| compound | space group | system | method | remark | result | observed |
|---|---|---|---|---|---|---|
| orthorhombic BiLi3Te4 | Cmmm, #65 | - | DFT (r2SCAN) | without LO-TO splitting | top optical phonon 257 cm⁻¹ | - |
| L12 SnPd3 | Pm-3m, #221 | - | DFT-PBEsol | - | longitudinal speed of sound in a polycrystal 4.819 km/s; transverse speed of sound in a polycrystal 2.409 km/s; elastic Debye temperature 321.3 K | - |
| tetragonal In2CaSe4 | I422, #97 | - | GW (G₀W₀@r2SCAN) | - | computed smallest direct gap 2.868 eV | - |
| monoclinic ZrBa2Li2S5 | C2/m, #12 | biaxially strained by +1% in the (001) plane, cell otherwise fixed | hybrid DFT (HSE06) | - | computed smallest direct gap 2.238 eV | - |
| orthorhombic Ni2BaP4 | Immm, #71 | - | vdW-DF-cx | - | density of states within about 0.2 eV of the Fermi level 0.313 states/eV per atom | - |
| Ca4PbTe5 | I4/mmm | at 1 GPa | DFT-PBEsol | doubtful | mean electronic relative permittivity 10.25; long-wavelength refractive index (mean over directions) 3.201 | - |
| cubic Ag2B | Fm-3m, #225 | - | r2SCAN+rVV10 | - | density of states within about 0.4 eV of the Fermi level 0.384 states/eV per atom | - |
| tetrataenite (FeNi) | - | - | hybrid DFT (HSE06) | doubtful: it relaxed to a cell whose proportions differ from the given one's by over 8% | volume 11.9 Å³ per atom | volume = 11.49 Å³/atom (diffraction) |
| tetragonal BiY2O2 | I4/mmm, #139 | +4.5% uniaxial strain parallel to [100] | HISS | - | volume 20.4 Å³ per atom | - |
| tetragonal Ca2RbCsAs2 | P4mm, #99 | - | HISS+SOC | - | computed band gap 2.23 eV | - |
| W3Mo | Pmm2 | - | DFT (r2SCAN) | - | volume 16.1 Å³ per atom | - |
| trigonal FeInBaF6 | P3m1, #156 | - | DFT (r2SCAN) | - | energy of formation -2.97 eV per atom | - |